Calculated properties

We ran DFT-LDA on YAg5 in F-43m and found that its density of states within about 0.4 eV of the Fermi level is 0.495 states/eV per atom.

When PdGeS3 in No. 12 is calculated with r2SCAN+rVV10, the lattice constant a is 14.18 Å, the lattice constant b is 3.462 Å and the lattice constant c is 9.114 Å. Experimentally, PdGeS3 (C2/m) has a = 14.217, b = 3.453, c = 9.079 Å (cell quoted from ICSD entry 408505, on the paper's own axes).

We ran r2SCAN meta-GGA on Li at the Cu position in Sc3Cu4Ge4 in No. 71 (x_Li = 12.5%) and found that its density of states within about 0.4 eV of the Fermi level is 0.238 states/eV per atom.

When a two-dimensional crystal of OsO2Cl2 in No. 139 (2L) is calculated with HSE06+D3(BJ) (remark: doubtful), the magnetic moment is 0.23 μB per atom.

We ran r2SCAN meta-GGA on FePt2Au in No. 166 and found that its volume is 15.2 Å³ per atom.

We ran DFT-LDA on the (11-20) surface of Ga2Al3PAs4 in No. 160 (8.0 Å thick film) and found that its electron affinity is 4.40 eV.

We ran DFT (PBEsol) on neutral antisite La on the In sublattice in CaLaRh4In2 in No. 187 (relative to the pure elements, supercell of 32 atoms) and found that its formation energy is -0.73 eV.

We ran DFT (PBEsol) on Tl at the Ga position in InGaAs2 in No. 166 (1 in every 7 substituted) and found that its substitution energy is 0.60 eV.

When the (10-10) surface of SrIrZn2 in P63/mmc (3.7 Å film) is calculated with r2SCAN meta-GGA, the theoretical band gap is 0.00 eV.

We ran HSEsol on the (10-10) surface of Fe6SiGe2 in No. 189 (11.2 Å thick film) and found that its density of states within about 0.2 eV of the Fermi level is 0.369 states/eV per atom, its spin polarisation near the Fermi level is -26.49 % and its largest spin moment on one atom is 3.030 μB.

When the (001) surface of Ni4S in No. 114 (10.0 Å thick film) is calculated with r2SCAN meta-GGA, the density of states within about 0.2 eV of the Fermi level is 1.134 states/eV per atom.

We ran HSE06 hybrid DFT on Cu at the Ti position in beta-Ti3Au (1 in every 24 substituted) and found that its substitution energy is 1.15 eV.

When S at the O position (next to 3 Sc) in BaSc2O4 in No. 63 (1 in every 24 substituted) is calculated with HSE06 hybrid DFT, the theoretical widest gap near the Fermi level is 3.312 eV and the theoretical gap between filled and empty levels is 3.312 eV.

When the (11-20) surface of HfTa2NbN4 in No. 156 (6.0 Å thick film) is calculated with DFT-LDA (remark: doubtful: it includes the strain energy of another functional's geometry), the surface energy is 3.12 J/m².

When neutral antisite Ni on the Sc sublattice in ScIrNiIn in No. 216 (relative to the pure elements, supercell of 32 atoms) is calculated with r2SCAN meta-GGA, the formation energy is 2.44 eV.

We ran DFT (PBEsol) on Mg substituting for Zn (site 6 of 6) in CuZn3InS5 in P1 (1 in 12) and found that its theoretical widest gap near the Fermi level is 0.934 eV and its theoretical gap between filled and empty levels is 0.934 eV.

We ran DFT (PBEsol) on the neutral H interstitial in Mg5Zn3 in No. 193 (relative to the pure elements, supercell of 32 atoms) and found that its formation energy is 0.14 eV.

We ran DFT (PBEsol) on the (010) surface of VPd11 in No. 65 (11.6 Å thick film) and found that its density of states within about 0.2 eV of the Fermi level is 1.331 states/eV per atom.

When F at the S position (site 3 of 3) in Cu3SbS4 in No. 31 (1 in every 16 substituted) is calculated with r2SCAN meta-GGA, the density of states within about 0.4 eV of the Fermi level is 0.324 states/eV per atom.

We ran WC on SrH12O6Cl2 in No. 150 and found that its theoretical widest gap near the Fermi level is 5.395 eV and its theoretical gap between filled and empty levels is 5.395 eV.

When Zn substituting for Mg in Mg2In9Ga in P4/mmm (1 in 4) is calculated with DFT (PBEsol), the substitution energy is 0.63 eV.

When Ta3Ir in No. 223 is calculated with r2SCAN meta-GGA, the lattice constant a is 5.145 Å, the density is 17.92 g/cm³, the mean distance to the nearest neighbour is 2.649 Å and the mean distance from Ir to its 12 nearest neighbours is 2.876 Å.

We ran PBEsol+DMFT on a neutral W vacancy in VW4O12 in I4/mmm (34-atom cell) and found that its largest lasting moment of a d shell in the paramagnet is 0.208 μB and its largest instantaneous moment of a d shell is 1.519 μB.

When the (010) surface of MgCdS2 in No. 59 (13.2 Å thick film) is calculated with HSE06 hybrid DFT, the surface energy is 0.37 J/m².

We ran r2SCAN+SOC on LaAuGe in No. 194 and found that its density of states within about 0.4 eV of the Fermi level is 0.429 states/eV per atom.

When neutral antisite Se on the Ag sublattice (site 1 of 2) in MgAg2TeSe4 in No. 74 (supercell size: 32 atoms) is calculated with r2SCAN meta-GGA, the mean outward shift of the defect site's first shell of neighbours is -0.023 Å and the largest shift of a host atom is 0.068 Å.

We ran optPBE-vdW on the (100) surface of Nb3V5 in No. 65 (7.8 Å thick film) (remark: doubtful: it includes the strain energy of another functional's geometry) and found that its surface energy is 2.41 J/m².

We ran DFT (PBEsol) on the neutral C interstitial in Sc2As in No. 189 (27-atom cell, Sc-rich growth conditions) and found that its formation energy is 0.46 eV.

We ran HSE06 hybrid DFT on a (101)-oriented film of TaRu3Ge2 (film thickness ~11 Å, plane indexed on the ordered lattice, Pd replacing the outermost Ru atoms) and found that its density of states within about 0.2 eV of the Fermi level is 0.336 states/eV per atom.

When Mg at the Ca position (6-fold site) in Ca4PdO6 in No. 167 (1 in every 16 substituted) is calculated with r2SCAN meta-GGA, the lattice constant a is 9.263 Å, the lattice constant c is 11.08 Å, the mean distance from the doped site to its 6 nearest neighbours is 2.160 Å and the change in volume per atom is -1.302 %.

We ran DFT (PBEsol) on the (101) surface of ErV2Ga4 in No. 139 (4.0 Å thick film) and found that its density of states within about 0.2 eV of the Fermi level is 1.663 states/eV per atom, its spin polarisation near the Fermi level is -48.12 % and its largest spin moment on one atom is 2.555 μB.

When Mg at the Sc position (11-fold site) in Sc5Ga2Si in No. 69 (1 in every 20 substituted) is calculated with PET-OMAD-S (machine-learned potential), the substitution energy is 0.71 eV.